compound, space group, system, functional, remark, average volume per atom [Å³ per atom], experimental value
Lu2CrO6, "I-42m, tetragonal", -, rev-vdW-DF2+U, -, 13.0, -
CsKHgF6, "P3m1, trigonal", -, GGA-PBEsol, doubtful: two programs disagree under PBEsol, 17.9, -
ordered Mg0.75Zn0.25Se, "P4/mmm, tetragonal", -, GGA-PBEsol, -, 19.7, -
AgZn2GaO4, I-42m, -, r²SCAN, -, 12.6, -
delta′-Ti2N, I41/amd, -3% biaxial strain in the (100) plane, SOGGA11, -, 12.4, unstrained Ti2N (I41/amd): volume = 12.58 Å³/atom (diffraction)
NaLiZrSe3, "C2/m, monoclinic", biaxially strained by +0.8% in the (001) plane, PET-MAD-S 1.6 (machine-learned potential), -, 22.6, -
titanium mononitride (TiN), "P6_3/mmc, hexagonal", -, HSE, -, 9.7, TiN (Fm-3m): volume = 9.51 Å³/atom (diffraction)
BaRhGeSi2, "I4mm, tetragonal", -, HSEsol, -, 19.2, -
AlB3P2As2, "P3m1, trigonal", biaxially strained by +1% in the (0001) plane, HSEsol, -, 14.6, -
In2BiSbSe4, "P2/m, monoclinic", -, r²SCAN, -, 27.9, -
B2AsP, "Pmc2_1, orthorhombic", -, PET-MAD-S 1.6 (machine-learned potential), -, 12.7, -
IrTeS2, C2/m, -, r²SCAN, -, 21.5, -